{"formula": "MnFe2Ni", "sg": "P4/mmm", "xc": "PBEsol", "remark": "doubtful", "electronic density of states near the Fermi level (within about 0.2 eV) [states/eV per atom]": 1.081, "average Fermi velocity [10⁵ m/s]": 3.068, "spin polarisation near the Fermi level [%]": 8.81, "largest on-site spin moment [μB]": 1.813, "magneto-crystalline anisotropy energy per atom (positive values indicate an easy axis) [meV atom⁻¹]": 0.107, "K_MCA (> 0 for an easy axis) [MJ/m³]": 1.641}
{"formula": "kesterite-type Cu2ZnGeS4", "case": "ε_[110] = -3%, uniaxial", "xc": "HSE06", "strong-absorption onset (α = 10 μm⁻¹) [eV]": 2.630, "reflectance at 589 nm [%]": 25.77, "real part of the complex refractive index at 589 nm": 3.055, "Im(ñ) at 589 nm": 0.137, "real part of the complex refractive index at 193 nm": 2.537, "Im(ñ) at 193 nm": 1.347, "experimental value": "unstrained Cu2ZnGeS4 (I-4): refractive index = 2.65 (at 886 nm, variable-angle spectroscopic ellipsometry)"}
{"formula": "Co4CuIn", "sg": "F-43m", "case": "noncollinear tetrahedral spin configuration", "xc": "r²SCAN", "remark": "doubtful", "total energy relative to the calculation initialised with parallel magnetic moments [meV per Co atom]": 288.8}
{"formula": "HgZn6S7", "sg": "R3m", "xc": "WC", "remark": "doubtful: it includes the strain energy of another functional's geometry", "enthalpy of formation [eV atom⁻¹]": -0.70}
{"formula": "LaZnAlGaSn", "sg": "P4mm", "xc": "PET-OMAD-S (machine-learned potential)", "enthalpy of formation [eV atom⁻¹]": -0.36}
{"formula": "Ba2TaO4", "sg": "I4/mmm", "xc": "PBEsol", "incompressibility [GPa]": 126}
{"formula": "TaMnPt6", "sg": "P4/mmm", "xc": "PBEsol", "wavenumber of the lowest-lying optical phonon at the Brillouin zone centre (negative if imaginary) [cm-1]": 87.05}
{"formula": "LaAuIn5", "sg": "P4/mmm", "xc": "r²SCAN", "electronic density of states near the Fermi level (within about 0.2 eV) [states/eV per atom]": 0.385, "arithmetic mean of the Voigt and Reuss shear moduli [GPa]": 25.32, "aggregate Young's modulus Y (VRH) [GPa]": 66.72, "C11 [GPa]": 103.6, "C12 [GPa]": 33.48, "C13 [GPa]": 43.31}
{"formula": "CdZnSeTe", "sg": "R3m", "xc": "HSE06", "enthalpy of formation [eV atom⁻¹]": -0.64}
{"formula": "Ga6NPAs4", "sg": "Pm", "xc": "LDA", "enthalpy of formation [eV atom⁻¹]": -0.31}
{"formula": "SiS2", "sg": "C2/m", "xc": "B3LYP", "calculated Eg [eV]": 2.28}
{"formula": "V4N", "sg": "Pm-3m", "case": "under biaxial strain of +0.5% in the (110) plane", "xc": "MVS", "electronic density of states near the Fermi level (within about 0.2 eV) [states/eV per atom]": 1.141}
{"formula": "TiNiPtAl", "sg": "F-43m", "xc": "r2SCAN+rVV10", "volume per atom [Å³/atom]": 13.8}
{"formula": "Na6H2ClF3", "sg": "Cm", "xc": "SevenNet-0 (machine-learned potential)", "incompressibility [GPa]": 25}
{"formula": "PS3F", "sg": "Pc", "case": "under biaxial strain of +3.6% in the (100) plane", "xc": "LDA", "hole eff. mass (directional harmonic avg.) [mₑ]": 1.514}
{"formula": "Zr4Ir2Co", "sg": "R-3m", "case": "under biaxial strain of +2% in the (0001) plane", "xc": "r²SCAN", "magnetic moment [Bohr magnetons per atom]": 0.18}